Calculated properties

Q: What does r2SCAN meta-GGA give for cubic VPbO3 (under an applied pressure of 12 GPa)?
A: The density of electronic states g(E) within roughly 0.2 eV on either side of the Fermi level is 0.283 states/eV per atom and the spin polarization around the Fermi energy is 98.98 %.

When Ni (Fm-3m) is measured, the ordered moment is 0.62 μB (for Ni, neutron scattering).
Q: What does GGA-PBEsol give for Ni in Fm-3m?
A: The density of electronic states g(E) within roughly 0.2 eV on either side of the Fermi level is 1.721 states/eV per atom, the ⟨vF⟩ is 2.779 10⁵ m/s, the spin polarization around the Fermi energy is -79.21 % and the largest local magnetic moment (spin contribution) is 0.658 μB.

Task: estimate the r2SCAN meta-GGA result for MoNbCN in #156 (uniaxially strained by +1% along [0001]).
Answer: density of electronic states g(E) within roughly 0.2 eV on either side of the Fermi level 0.307 states/eV per atom and ⟨vF⟩ 3.539 10⁵ m/s

Q: What does r2SCAN meta-GGA give for Fe3MnB4 in #6 ((001)-plane biaxial strain: +2%, cell clamped out of plane)?
A: The density of electronic states g(E) within roughly 0.2 eV on either side of the Fermi level is 0.515 states/eV per atom, the spin polarization around the Fermi energy is -17.95 % and the largest local magnetic moment (spin contribution) is 2.505 μB.

Task: estimate the GGA-PBE result for beta-Zr in #229.
Answer: density of electronic states g(E) within roughly 0.2 eV on either side of the Fermi level 1.827 states/eV per atom and ⟨vF⟩ 4.009 10⁵ m/s

Q: What does RPBE give for ordered Ge0.75Sn0.25 in #156?
A: The density of electronic states g(E) within roughly 0.2 eV on either side of the Fermi level is 0.077 states/eV per atom.

Q: What does rVV10 give for AlBNSb in #156 (remark: doubtful)?
A: The density of electronic states g(E) within roughly 0.2 eV on either side of the Fermi level is 0.210 states/eV per atom.

Q: What does GGA-PBE give for AlAuNi2Sb2 in #160 ((0001) biaxial strain, ε = -2.4%)?
A: The density of electronic states g(E) within roughly 0.2 eV on either side of the Fermi level is 0.382 states/eV per atom.

Q: What does GGA-PBEsol give for CrTi2N3 in #164 (sheared by +4.5% between the [1-100] and [0001] axes)?
A: The density of electronic states g(E) within roughly 0.2 eV on either side of the Fermi level is 0.476 states/eV per atom, the spin polarization around the Fermi energy is 12.91 %, the largest local magnetic moment (spin contribution) is 2.043 μB, the ΔE vs. the undeformed cell is 11.80 meV atom⁻¹ and the shear stress is 9.110 GPa.

Q: What does GGA-PBEsol give for NiTiSi2 in #123 (uniaxially strained by +1% along [001])?
A: The density of electronic states g(E) within roughly 0.2 eV on either side of the Fermi level is 0.480 states/eV per atom, the ΔE vs. the undeformed cell is 0.843 meV atom⁻¹ and the σ_uniaxial (tensile > 0) is 2.120 GPa.

Q: What does DFT-LDA give for ordered IrGe0.25Si0.75 in #6?
A: The density of electronic states g(E) within roughly 0.2 eV on either side of the Fermi level is 0.452 states/eV per atom.

Task: estimate the WC result for Ru2MoTiN2 in #99.
Answer: density of electronic states g(E) within roughly 0.2 eV on either side of the Fermi level 0.771 states/eV per atom

Experiment gives PtCo (P4/mmm) an ordered moment of 1.7 μB (powder, for Co, neutron diffraction).
Q: What does vdW-DF-C09 give for L11 PtCo?
A: The density of electronic states g(E) within roughly 0.2 eV on either side of the Fermi level is 1.084 states/eV per atom, the ⟨vF⟩ is 3.849 10⁵ m/s, the spin polarization around the Fermi energy is -65.04 % and the largest local magnetic moment (spin contribution) is 1.821 μB.

Measurements on unstrained SrRuO3 (Pnma) find an ordered moment of 1.4 μB (for Ru, neutron powder diffraction).
Q: What does r2SCAN meta-GGA give for SrRuO3 in Imma (+1.5% biaxial strain in the (001) plane)?
A: The density of electronic states g(E) within roughly 0.2 eV on either side of the Fermi level is 0.265 states/eV per atom, the spin polarization around the Fermi energy is -98.96 % and the largest local magnetic moment (spin contribution) is 1.145 μB.

Q: What does r2SCAN meta-GGA give for ordered Zr0.5Ti0.5Si in #26?
A: The density of electronic states g(E) within roughly 0.2 eV on either side of the Fermi level is 0.257 states/eV per atom.

Task: estimate the GGA-PBE result for Ti3WHfC5 in #160 ((0001)-plane biaxial strain: -1.5%, cell clamped out of plane).
Answer: density of electronic states g(E) within roughly 0.2 eV on either side of the Fermi level 0.220 states/eV per atom, ΔE vs. the undeformed cell 10.33 meV atom⁻¹ and mean in-plane stress σ∥ (positive = tensile) -10.51 GPa

Q: What does SCAN give for Zr5C2N3 in R-3m?
A: The density of electronic states g(E) within roughly 0.2 eV on either side of the Fermi level is 0.236 states/eV per atom.

Task: estimate the GGA-PBE result for HfZrVN3 in Imm2 (-1% biaxial strain in the (001) plane).
Answer: density of electronic states g(E) within roughly 0.2 eV on either side of the Fermi level 0.407 states/eV per atom, spin polarization around the Fermi energy 20.01 % and largest local magnetic moment (spin contribution) 1.310 μB

Q: What does GGA-PBE give for B2 CoAl?
A: The density of electronic states g(E) within roughly 0.2 eV on either side of the Fermi level is 0.441 states/eV per atom and the ⟨vF⟩ is 3.130 10⁵ m/s.

Q: What does PBE+D3(BJ) give for SnNbS2Se2 in #10 ((100) biaxial strain, ε = -2.4%)?
A: The density of electronic states g(E) within roughly 0.2 eV on either side of the Fermi level is 0.443 states/eV per atom and the mean in-plane stress σ∥ (positive = tensile) is -3.476 GPa.

Q: What does GGA-PBE give for PtFeMn in #156 (remark: not the ground state)?
A: The density of electronic states g(E) within roughly 0.2 eV on either side of the Fermi level is 0.737 states/eV per atom, the ⟨vF⟩ is 3.941 10⁵ m/s, the spin polarization around the Fermi energy is -36.31 % and the largest local magnetic moment (spin contribution) is 3.660 μB.

Task: estimate the PW91 result for VTiSi2 in Cmmm (on the lattice of HfTiSi2).
Answer: density of electronic states g(E) within roughly 0.2 eV on either side of the Fermi level 0.872 states/eV per atom

Q: What does GGA-PBEsol give for WC-type HfN?
A: The density of electronic states g(E) within roughly 0.2 eV on either side of the Fermi level is 0.745 states/eV per atom, the ⟨vF⟩ is 3.504 10⁵ m/s and the total energy with respect to the P63/mmc structure is 379.0 meV atom⁻¹.

Q: What does r2SCAN meta-GGA give for MoW2Ge2Si4 in #12?
A: The density of electronic states g(E) within roughly 0.2 eV on either side of the Fermi level is 0.085 states/eV per atom.